compound; space group; system; method; remark; result; lab value
Hf2N2O; Imm2; -; HSE06; -; computed smallest direct gap 4.292 eV; -
Cu2CdSnTe4; I-42m; -; CHGNet 0.3.0+D3(BJ) (machine-learned potential); -; volume 29.7 Å³/atom; -
monoclinic Al2 Bi1 O6 Sc1; P2₁/c, monoclinic; -; PBEsol; without LO-TO splitting; highest zone-center phonon frequency 820 cm-1; -
trigonal Cu2 Pt1; P3̄m1, trigonal; -; PBEsol; -; density of states within about 0.2 eV of the Fermi level 0.347 states/eV per atom; -
orthorhombic ordered HfSn₀.₅Ge₀.₅O₄; Cmmm, orthorhombic; (001) biaxial strain, ε = +1%; PBE; -; mean electron effective mass 0.32 m_e; -
cubic As1 Ti1; Fm3̄m, cubic; biaxially strained by -4.5% in the (001) plane, cell otherwise fixed; LDA; -; "density of states within about 0.2 eV of the Fermi level 0.706 states/eV per atom; mean Fermi velocity 4.669 10⁵ m/s"; -
orthorhombic O9 Sr3 Ti1 Zr2; Cmmm, orthorhombic; strained +0.75% in shear between [010] and [100]; PBE0+D3(BJ)-ATM; doubtful: the cell may not be fully relaxed; computed smallest direct gap 5.222 eV; -
rhombohedral ordered Cd₀.₄Zn₀.₆S₀.₈Se₀.₂; R3m, rhombohedral; -; Stillinger-Weber (force field); -; lowest optical phonon at the zone centre (negative if imaginary) 48.06 cm⁻¹; -
3C-SiC; -; biaxially strained by +4.5% in the (001) plane, cell otherwise fixed; GFN1-xTB (tight binding); -; "energy relative to the unstrained cell 61.39 meV/atom; mean in-plane stress, positive in tension 17.74 GPa"; -
trigonal ordered LiCl₀.₅Br₀.₅; P3m1, trigonal; (0001) biaxial strain, ε = +1%; r2SCAN; without LO-TO splitting; highest zone-center phonon frequency 364 cm-1; -
Br2 Cd1; -; ultrathin sheet, biaxial in-plane strain ε = +0.75%; r2SCAN; -; electron affinity 3.73 eV; -
orthorhombic Nb1 O4 W1; Pmn2₁, orthorhombic; -; r2SCAN; doubtful: it includes the strain energy of another functional's geometry; formation energy -2.30 eV/atom; -
rock-salt LaN; Fm-3m; +1% biaxial strain in the (001) plane; PBEsol; -; "energy relative to the unstrained cell 2.133 meV/atom; mean in-plane stress, positive in tension 2.195 GPa"; -
monoclinic ordered K₀.₅Na₀.₅Pt₂Se₁.₅S₁.₅; Cm, monoclinic; (001) biaxial strain, ε = -0.8%; PBE; -; volume 24.0 Å³/atom; -
Li2TaNbO6; R3; at 6 GPa; LDA; doubtful: the result may have an error that comes from the set-up or the analysis; mean electron effective mass 1.35 m_e; -
calcite-type CdCO₃; -; -; GW (G₀W₀@PBE); -; computed band gap 4.56 eV; -
monoclinic Cd2 Hg1 Mg2 Te6 Zn1; C2, monoclinic; (100) biaxial strain, ε = +0.5%; r2SCAN; -; volume 33.7 Å³/atom; -
theta-Al₂Cu; -; -; LDA; -; volume 14.1 Å³/atom; volume 14.96 Å³/atom (diffraction)
rhombohedral ordered Cd₀.₅Zn₀.₅O; R3m, rhombohedral; (101̄0) biaxial strain, ε = -1.5%; PET-MAD-S 1.6 (machine-learned potential); -; "energy relative to the unstrained cell 2.783 meV/atom; mean in-plane stress, positive in tension -2.132 GPa"; -
cubic Mg1 Re1 S6 Sr2; Fm3̄m, cubic; I4/mmm before relaxation; PBE; -; "density of states within about 0.2 eV of the Fermi level 0.668 states/eV per atom; energy relative to the Fm-3m structure 0.00 meV/atom"; -
MoSn2; P6222; -; PBE; -; volume 20.4 Å³/atom; -
WZ GaAs; -; (0001) biaxial strain, ε = +1.5%; PET-OMAD-S (machine-learned potential); -; lowest optical phonon at the zone centre (negative if imaginary) 53.33 cm⁻¹; -
hexagonal ordered Hg₀.₅Zn₀.₅S; P6₃mc, hexagonal; uniaxial [112̄0] strain of +0.8%; MACE-MPA-0+D3(BJ) (machine-learned potential); -; volume 22.6 Å³/atom; -
gamma-TiCu; -; -; PBE; -; "density of states within about 0.2 eV of the Fermi level 0.619 states/eV per atom; mean Fermi velocity 3.670 10⁵ m/s"; -